Computed values

With HSE06, we obtain for Cs3K2AuSb2 [R-3m] a calculated E_gap of 1.64 eV.
With vdW-DF2, we obtain for Sc4Ga2N [I4/mmm] (on the lattice of Y4Ga2N) a calculated E_gap of 0.00 eV.
Calculations on Cd2MgSeTe2 [P3m1] with PBEsol yield a calculated E_gap of 0.83 eV.
With LAK, we obtain for Ba2CaSi6 [R-3] a calculated E_gap of 0.00 eV.
Experiment gives YTaO4 (P2/c) an optical gap of 5.1 eV (at an unstated temperature, from absorption and luminescence, on a powder). With HSE06, we obtain for M'-YTaO4 [P2/c] (-1% biaxial strain in the (100) plane) a calculated E_gap of 5.69 eV.
When FeSi (cubic) is measured, the band gap is 0.06 eV (approximate, at or below 100 K; gap disappears on warming). Calculations on B2 iron monosilicide (+2% biaxial strain in the (111) plane, other dimensions held) with LAK yield a calculated E_gap of 0.00 eV.
With r2SCAN, we obtain for Si2YZn2 [C2/m] a calculated E_gap of 0.00 eV.
Calculations on Al2Cr7 [P-3m1] with r2SCAN yield a calculated E_gap of 0.00 eV.